Calculations on a (010)-oriented surface of ScInN$_{2}$ (C2/m) (4.8 Å thick layer) with r²SCAN yield a calculated electronic band gap of 0.00 eV.
With HSEsol, we obtain for C (R-3m) a calculated electronic band gap of 0.00 eV. As measured, C (diamond, Fd-3m) has a band gap of 5.4 eV (0 K).
Calculations on In$_{3}$NP$_{2}$ (P3m1) with HSE06+D3(BJ) yield a calculated electronic band gap of 0.00 eV.
With RPBE, we obtain for Si$_{3}$GeCSn (Cm) a calculated electronic band gap of 0.00 eV.
With PBE0@PBE, we obtain for a two-dimensional structure of SnGe$_{3}$I$_{8}$ (R$\bar{3}$m) (3-layer slab) a calculated electronic band gap of 3.19 eV.
With HSE06, we obtain for LiAlS$_{2}$ (R3m) a calculated electronic band gap of 2.65 eV.
With PBEsol, we obtain for a two-dimensional structure of SnGeTe$_{2}$Se$_{2}$ a calculated electronic band gap of 0.00 eV.
With PBE0@PBE, we obtain for Rb2K3Cl5 (C2/m) a calculated electronic band gap of 7.24 eV.
With PBE, we obtain for HfZrMn4 (P63mc) a calculated electronic band gap of 0.00 eV.
Calculations on a two-dimensional structure of MoSeTe (Pm) (2-layer slab) with optB88-vdW yield a calculated electronic band gap of 1.01 eV.
Calculations on the (010) surface of In2GaN2As (Imm2) (5.6 Å film) with LDA yield a calculated electronic band gap of 0.00 eV.
Calculations on a (010)-oriented surface of Sc$_{2}$TiSiO$_{7}$ (Cm) (13.0 Å thick layer) with PBE yield a calculated electronic band gap of 3.82 eV.
With LDA, we obtain for a (110)-oriented surface of NaCl-type CdTe (8.6 Å thick layer) a calculated electronic band gap of 0.00 eV. In the lab, bulk CdTe (F-43m) shows a band gap of 1.45 eV (298 K).
With PBE, we obtain for SnGeSi$_{14}$ (Cm) a calculated electronic band gap of 0.29 eV.
With HSE06@PBE, we obtain for BaSrZr2O6 (P4/mmm) a calculated electronic band gap of 5.09 eV.
Calculations on InAlSeTe (P3m1) with PBE0@PBE yield a calculated electronic band gap of 1.72 eV.
With HSE06, we obtain for thortveitite (Sc$_{2}$Si$_{2}$O$_{7}$) a calculated electronic band gap of 6.49 eV.
Calculations on a two-dimensional structure of Bi$_{2}$BrI$_{5}$ (Cm) (1 layer thick) with r2SCAN+D4 yield a calculated electronic band gap of 2.92 eV.
With PBE, we obtain for a (100)-oriented surface of TiSiO$_{4}$ (Cmmm) (15.6 Å thick layer) a calculated electronic band gap of 1.00 eV.
Calculations on Sr$_{2}$HfZrO$_{6}$ (P4/mcc) with PBEsol+U yield a calculated electronic band gap of 3.77 eV.
With RPBE, we obtain for CoCuSn$_{2}$ (P$\bar{3}$m1) a calculated electronic band gap of 0.00 eV.
Calculations on BaS$_{2}$ (C2/c) with HSE06@PBE yield a calculated electronic band gap of 2.60 eV. Experiment gives BaS2 (C2/c) a band gap of 2.72 eV (nanostructure, diffuse reflectance).
Calculations on a (11$\bar{2}$0)-oriented surface of ScTlS$_{2}$ (P6$_{3}$/mmc) (5.6 Å thick layer) with LDA yield a calculated electronic band gap of 1.23 eV. In the lab, bulk ScTlS2 (P63/mmc) shows a band gap of 1.51 eV (optical).
With PBEsol, we obtain for MgHg$_{4}$S$_{5}$ (I$\bar{4}$m2) (remark: doubtful: the gap is so narrow that the bands may be crossed or inverted) a calculated electronic band gap of 0.03 eV.